Simulation summary

When As1 Cu1 Ge1 Te1 [Pca2₁] is calculated with r2SCANh, the calculated electronic band gap is 0.4 eV.
We ran DFT-HSE06 on Al10 Mg1 O16 [R3m] and found that its calculated electronic band gap is 6.6 eV.
When Be1 Cd3 S4 [I-42m] (start: HSE06) is calculated with GW (G0W0 from HSE06), the calculated electronic band gap is 3.4 eV.
As measured, CuGaO2 (Pna21) has a band gap of 1.47 eV (powder, diffuse reflectance absorption edge). We ran DFT-HSE06 on wurtzite-derived beta-CuGaO₂ and found that its calculated electronic band gap is 1.4 eV.
We ran DFT-HSE06 on CuZn2GaTe4 [I-42m] and found that its calculated electronic band gap is 1.8 eV.
When Ag4 Al1 F7 [C2/m] is calculated with r2SCAN+rVV10, the calculated electronic band gap is 0.9 eV.
We ran DFT-HSE06 on Mo1 Pb4 Sn11 Te16 [I4/mmm] and found that its calculated electronic band gap is 0.0 eV.
We ran B3LYP on C12 Cd11 N24 V1 [C2/m] and found that its calculated electronic band gap is 2.5 eV.